Simulation summary

Formula & Space group & Case & Functional & Remark & Theoretical direct gap Eg,dir [eV] & measured \\
\hline
GeSb2Se4 & - & nanosheet, under an in-plane biaxial strain of -1% & LDA & doubtful: the gap is so narrow that the bands may be crossed or inverted & 0.428 & - \\
tetragonal PbTiO3 & P4mm & - & GW (G0W0@PBE) & - & 4.398 & - \\
ordered Mg0.5Zn0.5O & P3m1, #156 & +3% (0001) biaxial strain, out-of-plane dimension fixed & PBEsol & - & 1.464 & Mg0.5Zn0.5O (alloy, P63mc): band gap = 4.5 eV (film) \\
In3AlO6 & R3 & - & HSE06@PBE & - & 3.167 & - \\
Pb3ZrTi2O9 & Cmm2, #35 & at 5 gigapascals & HSE06 & - & 4.171 & - \\
BaSrHfTiO6 & Pmmm & -2% biaxial strain in the (100) plane & HSE03 & - & 3.813 & - \\
Sc2InGaO6 & Cm & -1.5% uniaxial strain along [010] & PBE & - & 3.357 & - \\
ordered W0.5Mo0.5S0.75Se1.25 & P3m1, #156 & -1.6% biaxial strain parallel to (0001) & HSE06@PBE & - & 1.858 & - \\
CaC2-type barium peroxide & - & - & LDA & - & 1.955 & - \\
NaLi2Sc3N3Cl3 & Cm, #8 & +1.2% biaxial strain parallel to (010) & HSE06 & - & 4.835 & - \\
hexagonal molybdenum ditelluride & - & at 0.5 gigapascals & GW (G0W0@PBE) & - & 1.304 & MoTe2 (P63/mmc): smallest direct gap = 1.06 eV (roughly, as the A exciton's energy, at an unstated temperature, by spectroscopic ellipsometry, on exfoliated multilayer flakes) \\
Sn2S3Se & P3m1 & at 1 GPa & PBE+D3(BJ) & - & 0.994 & - \\
ordered Al0.5Ga0.5P0.5As0.5 & Pmm2, #25 & - & vdW-DF2 & - & 0.842 & - \\
monoclinic silver carbonate & - & uniaxially strained by -1.6% along [010] & HSE06@PBE & - & 2.629 & - \\
ScCu2InO4 & P2/m, #10 & uniaxially strained by -1.5% along [100] & PBE+U & - & 1.613 & - \\
ordered Ge0.5Si0.5O2 & Fmmm, #69 & - & HSE06@PBE & - & 5.814 & - \\
ordered W0.5Mo0.5Se1.75Te0.25 & P3m1, #156 & +2% biaxial strain parallel to (0001) & HSE06@PBE & - & 1.632 & - \\
GaAl2N3 & P3m1, #156 & +1.5% (10-10) biaxial strain, out-of-plane dimension fixed & HSE06@PBE & - & 4.016 & GaAl2N3 (alloy, P63mc): band gap = 4.87 eV (film, optical transmittance and reflectance) \\
Zr3SnO8 & Immm, #71 & - & HSE06 & - & 4.238 & - \\
Zr2SSe3 & P3m1 & on the lattice of Sn2SSe3 & LDA & - & 0.764 & - \\
zinc-blende cadmium sulfide & F-43m, #216 & -3% biaxial strain parallel to (111) & GW (G0W0@PBE) & - & 1.748 & unstrained CdS (F-43m): band gap = 2.5 eV \\
Mg3SbH3 & Pm-3m & - & PBE & - & 1.523 & - \\
SnHf2N4 & Imma, #74 & in the unit cell of SnGe2N4 & PBE0@PBE & - & 3.864 & - \\
silicon diselenide & P3121, #152 & - & GW (G0W0@PBE) & - & 2.545 & - \\
MgZnSi2O6 & Cm & on the lattice of MgZnGe2O6 & r²SCAN & - & 2.318 & - \\
GeSn3Si2N8 & C2 & - & HSE06@PBE & - & 2.501 & - \\
ordered AlAs0.5Sb0.5 & P3m1, #156 & - & PBE0 & - & 1.456 & - \\
LaYAl2O6 & P4/mmm, #123 & - & HSE06@PBE & - & 5.028 & - \\
ordered InSe0.5S0.5 & - & nanosheet & HSEsol & - & 2.378 & - \\
scandium tantalate & P21/c, #14 & - & HSE06 & - & 5.234 & - \\
1T-hafnium disulfide & - & - & HSE06 & - & 2.703 & - \\
GaAlO3 & Cm & +3% biaxial strain in the (100) plane & PBE0@PBE & - & 5.666 & GaAlO3 (alloy, R-3c): band gap = 6.45 eV (film, XPS energy-loss onset) \\